With r2SCAN+D3(BJ), we obtain for GaTe (Fmm2) a theoretical energy gap of 0.56 eV. When GaTe (monoclinic layered, C2/m) is measured, the band gap is 1.66 eV (photoluminescence).
Calculations on the Co-Ni-Ag compound CoNiAg (I4mm) with DFT-PBEsol yield a net magnetic moment μ of 0.76 μ_B/atom.